DFT results

PBE0 gives GeSi3 in P-4m2 a calculated Eg^dir of 2.156 eV.

PBE gives β-Si3N4 (under uniaxial strain of +0.8% in the [0001] direction) a calculated Eg^dir of 4.331 eV. Measurements on unstrained Si3N4 (cubic spinel, Fd-3m) find a band gap of 4.8 eV (powder, soft X-ray absorption and emission spectroscopy).

HSE06@PBE gives an ultrathin sheet of GaS a calculated Eg^dir of 3.685 eV.

HSE06@PBE gives CsCl in Pm-3m, #221 (at the lattice parameters of CsBr) a calculated Eg^dir of 5.939 eV. As measured, unstrained CsCl (Pm-3m) has a band gap of 8.3 eV.